Computed values

* NbVO$_4$ (space group Pmma), neutral Nb vacancy, calculated in a cell of 24 atoms: HISS net spin moment of the cell 3 μB, largest spin moment on one atom 0.857 μB
* AgIr$_3$La$_2$Sb$_4$ (space group C222), Sn incorporated on the Sb sublattice (site 3 of 3), 1 of 12 replaced: r2SCAN+SOC density of states within about 0.4 eV of the Fermi level 0.466 states/eV per atom
* KNa2Sb (space group Fm-3m), (110) surface, 10.9 Å film: r²SCAN electron affinity 2.32 eV [experimental value: KNa2Sb (Fm-3m): electron affinity 1 eV]
* Al$_3$PtRu$_4$Ti$_2$ (space group Cm), Zn incorporated on the Al sublattice (next to 3 Al, 8 Ru and 3 Ti), 1 of 9 replaced: r²SCAN density of states within about 0.4 eV of the Fermi level 0.396 states/eV per atom
* Ti4InGeN2 (space group P-6m2): HSE06 calculated band gap 0.00 eV
* BaCaS2 (space group P63/mmc), (11-20) surface, 6.2 Å film: LDA ionization potential 3.60 eV
* In$_2$Zn$_2$AgNaS$_6$ (space group Pm): PET-MAD-S 1.6 (machine-learned potential) shear modulus (Hill average) 16.18 GPa, Young's modulus (Hill average) 44.16 GPa, highest zone-centre vibration of the computed cell 364.9 cm⁻¹, Poisson's ratio (Hill average) 0.364, longitudinal speed of sound in a polycrystal 4.331 km/s, transverse speed of sound in a polycrystal 2.001 km/s
* Ni$_2$Mn (space group I4$_1$/amd): PET-OMat-S (machine-learned potential) energy of formation -0.09 eV per atom
* sulphotsumoite (Bi$_3$Te$_2$S), Ti incorporated on the Bi sublattice (next to 3 Bi), 1 of 18 replaced: r2SCAN+D3(BJ) substitution energy 1.20 eV
* GaIn$_5$Mg$_4$, (001)-oriented slab, ca. 14 Å thick, in the ordered crystal's own setting, outermost In sites occupied by Pb: HISS work function 3.89 eV
* Zn$_2$Cu$_4$Y$_3$ (space group C2/m): vdW-DF3-opt2 density of states within about 0.2 eV of the Fermi level 0.719 states/eV per atom
* Ag$_3$Y$_3$Si$_2$Ge (space group P$\bar{6}$2m), (10$\bar{1}$0) surface plane, 12.1 Å thick layer: HSE06 (remark: doubtful: it includes the strain energy of another functional's geometry) surface energy 1.54 J/m²
* Cu$_3$Ti$_3$S$_8$ (space group R$\bar{3}$m): PBEsol+DMFT largest lasting moment of a d shell in the paramagnet 0.045 μB, largest instantaneous moment of a d shell 1.456 μB
* FeMn$_2$As (space group F$\bar{4}$3m), (110) surface plane, 4.0 Å thick layer: LDA (remark: doubtful: it includes the strain energy of another functional's geometry) surface energy 2.21 J/m²
* LiKCsSb (space group P2$_1$/m): PBEsol+D3 hole mass (harmonic mean over directions) 1.688 m_e
* Ga$_2$Au$_2$HfLa (space group Amm2), neutral Hf antisite on the Ga site, calculated in a cell of 24 atoms: PBEsol density of states within about 0.4 eV of the Fermi level 0.640 states/eV per atom
* Zr2Co12Si7 (space group P-6), In substituting for Si (site 1 of 3), 1 in 14: r²SCAN (remark: doubtful: the moment doesn't fit the electron count, so bands are partly filled on this k-mesh) net spin moment of the cell 8.274 μB, largest spin moment on one atom 1.196 μB
* NbZr$_6$C$_7$ (space group R$\bar{3}$m), neutral Zr vacancy (site 1 of 3), calculated in a cell of 42 atoms: HSE06 (remark: doubtful: the cell's symmetry or starting geometry may have kept it from a lower structure) density of states within about 0.4 eV of the Fermi level 0.218 states/eV per atom
* Al$_2$Ca$_3$Ge$_4$ (space group C2/m): HSE06 calculated band gap 0.00 eV
* Cd$_2$Re$_5$MnGe$_4$ (space group Cmmm): r²SCAN (remark: not the ground state) energy of formation 0.31 eV per atom
* Ti$_3$ScMg$_2$S$_8$ (space group R$\bar{3}$m), Se incorporated on the S sublattice (next to 1 Mg and 3 Ti), 1 of 16 replaced: mBEEF (remark: doubtful: the average over energy may be far from the value at the Fermi level itself, and can even change the other way) density of states within about 0.4 eV of the Fermi level 0.623 states/eV per atom
* Cu$_2$BaO$_2$ (space group I4$_1$/amd), Hf incorporated on the Cu sublattice, 1 of 12 replaced: PBEsol calculated gap between filled and empty levels 0.000 eV
* SiBiTe$_3$, Ge incorporated on the Bi sublattice in a sheet, 1 of 6 replaced: sX-LDA calculated widest gap near the Fermi level 1.060 eV, net spin moment of the cell 1 μB, largest spin moment on one atom 0.098 μB
* CsSn2Br5 (space group Fmmm), neutral Sn vacancy, 32-atom cell: HSE06 (remark: doubtful) calculated widest gap near the Fermi level 1.763 eV [experimental value: undoped CsSn2Br5 (I4/mcm): band gap 3.3 eV (powder, diffuse reflectance)]